DFT results

When ilmenite-type MgSnO3 is calculated with DD-RSH-CAM, the calculated band gap is 5.8 eV. In the lab, MgSnO3 (phase not stated) shows an optical gap of 3.38 eV (film, direct allowed, spray-deposited from 1:1 Mg:Sn solution, annealed at 500 C, Tauc plot).
When V2GaB (P63/mmc, no. 194) is calculated with PET-OMAD-S (machine-learned potential), the elastic constant C44 is 132.9 GPa, the Poisson's ratio (Hill average) is 0.209, the longitudinal speed of sound in a polycrystal is 6.931 km/s, the transverse speed of sound in a polycrystal is 4.204 km/s and the elastic Debye temperature is 600.5 K.
When Sr2MnNbO6 (I4/m, no. 87) is calculated with LAK (remark: doubtful: it includes the strain energy of another functional's geometry), the energy of formation is -3.0 eV/atom.
We ran hybrid DFT (HSE06) on rhombohedral TbOF and found that its largest spin moment on one atom is 5.887 μB.
We ran hybrid DFT (HSE06) on Cs2ScI5 (P4/mmm, no. 123) (ε_[001] = +0.75%, uniaxial) and found that its calculated band gap is 3.1 eV.
We ran DFT (PBEsol) on Hf2Ga3 (Cmcm, no. 63) (ε_[010] = +0.75%, uniaxial) and found that its volume is 17 Å³/atom. Experiment gives unstrained Hf2Ga3 (Fdd2) a volume of 17.53 Å³/atom (diffraction).
We ran DFT (PBEsol) on Al5P2BiSb2 (R3m, no. 160) and found that its volume is 26 Å³/atom.
We ran hybrid DFT (HSE06) on Sr2CdPBi (P4/mmm, no. 123) and found that its calculated band gap is 0.0 eV.
When XeF2 (I4/mmm, no. 139) (under 8 GPa) is calculated with MACE-MPA-0+D3(BJ) (machine-learned potential), the lowest optical phonon at the zone centre (negative if imaginary) is 203.1 cm⁻¹.
We ran DFT (r2SCAN) on HfPdGa (P-62m, no. 189) and found that its calculated band gap is 0.0 eV.
We ran r²SCAN+rVV10 on ScInTe3 (Cmc21, no. 36) and found that its calculated smallest direct gap is 0.899 eV.
When rhombohedral Bi (R-3m, no. 166) ((10-10) biaxial strain, ε∥ = +2%, ε⊥ = 0) is calculated with WC, the calculated band gap is 0.0 eV. Measurements on unstrained Bi (R-3m) find a smallest direct gap of 0.01 eV (semimetal, gap at L point, approximate).
When Na2MgGeS4 (I-42m, no. 121) is calculated with PBEsol+D3, the volume is 20 Å³/atom.
When Nb3Mo13 (Amm2) (-2.4% biaxial strain in the (001) plane) is calculated with r²SCAN+D3(BJ), the volume is 15 Å³/atom.
When HfZrB4 (P6/mmm) (-3% biaxial strain in the (10-10) plane, other dimensions held) is calculated with DFT (r2SCAN), the mean distance to the nearest neighbour is 2.006 Å, the shortest distance from B to its first shell of neighbours is 1.776 Å and the longest distance from B to its first shell of neighbours is 1.825 Å.
When ordered Cd0.2Zn0.8S0.4Se0.6 (Imm2, no. 44) ((100) biaxial strain, ε∥ = -3%, ε⊥ = 0) is calculated with BLYP+U, the calculated smallest direct gap is 1.607 eV.
We ran DFT (PBEsol) on ZnTi2O4 (Fd-3m) and found that its density of states within about 0.4 eV of the Fermi level is 0.549 states/eV per atom.
When Fe3As2O8 (P-1, no. 2) (ε_biax = +2% in the (001) plane) is calculated with PET-OMat-S (machine-learned potential), the energy relative to the unstrained cell is 3.376 meV/atom and the mean in-plane stress, positive in tension is 2.121 GPa.
We ran MN12-L on Ag3NbS2Se2 (Cmm2) and found that its hole mass (harmonic mean over directions) is 0.619 m_e.
We ran DFT (r2SCAN) on ordered Mg0.5Zn0.5O (R-3m, no. 166) and found that its energy relative to the Pna21 structure is -1.57 meV/atom.
When IrRh6Zn (P4/mmm, no. 123) is calculated with PET-OMAD-S (machine-learned potential), the bulk modulus is 255 GPa.
When CaHgGe (P4/nmm) is calculated with hybrid DFT (HSE06), the calculated band gap is 0.0 eV.
When 1T-HfS2 is calculated with rev-vdW-DF2, the volume is 22 Å³/atom.
We ran evGW0@PBEsol on LiAgAl2Sn2Se8 (Imm2, no. 44) (ε_[001] = +1.5%, uniaxial) and found that its calculated band gap is 0.7 eV.